Computed values

## Cd3ZnSeTe3 (R3m)
Stillinger-Weber (force field) results
Voigt–Reuss–Hill shear modulus: 22.14 GPa
E_Hill: 57.56 GPa
elastic constant C11: 82.41 GPa
elastic constant C12: 34.04 GPa
elastic constant C13: 29.86 GPa
elastic constant C33: 79.61 GPa

## SnGe (F-43m)
GFN1-xTB (tight binding) results
Voigt–Reuss–Hill shear modulus: 20.12 GPa
E_Hill: 54.70 GPa
elastic constant C11: 84.72 GPa
elastic constant C12: 54.83 GPa
elastic constant C44: 24.55 GPa

## GaAl2As3 (No. 119)
PET-OMAD-S (machine-learned potential) results
Voigt–Reuss–Hill shear modulus: 36.57 GPa
E_Hill: 92.61 GPa

## trigonal Te
DFT (r2SCAN) results
Voigt–Reuss–Hill shear modulus: 11.37 GPa
E_Hill: 27.70 GPa
elastic constant C11: 20.82 GPa
elastic constant C12: 5.43 GPa
elastic constant C13: 16.80 GPa
experimental value: shear modulus 16.7 GPa (polycrystal, 298 K), Young's modulus 41 GPa, C11 32.6 GPa (at room temperature, on a single crystal), C12 9 GPa (single crystal, 293 K, ultrasonic), C13 24.9 GPa (single crystal)

## ordered Sn0.75Si0.25O2 (No. 71)
rigid-ion Morse (force field) results
Voigt–Reuss–Hill shear modulus: 114.6 GPa
E_Hill: 294.1 GPa
Poisson's ratio (Voigt–Reuss–Hill average): 0.283
longitudinal acoustic velocity (polycrystalline average): 7.688 km s⁻¹
transverse acoustic velocity vT in polycrystalline form: 4.227 km s⁻¹
elastic Debye temperature θD: 629.7 K

## LaGaB2O6 (R3)
MACE-MPA-0+D3(BJ) (machine-learned potential) results
Voigt–Reuss–Hill shear modulus: 30.51 GPa
E_Hill: 83.27 GPa
elastic constant C11: 186.0 GPa
elastic constant C12: 68.92 GPa
elastic constant C13: 70.77 GPa
elastic constant C33: 137.7 GPa

## ordered In0.4Ga0.6Sb (No. 119)
PET-OMat-S+D3(BJ) (machine-learned potential) results
Voigt–Reuss–Hill shear modulus: 23.26 GPa
E_Hill: 59.70 GPa
elastic constant C11: 81.29 GPa
elastic constant C12: 20.57 GPa
elastic constant C13: 36.18 GPa
elastic constant C33: 64.85 GPa

## TaNb2P3 (No. 38)
PET-OMat-S (machine-learned potential) results
Voigt–Reuss–Hill shear modulus: 120.5 GPa
E_Hill: 298.7 GPa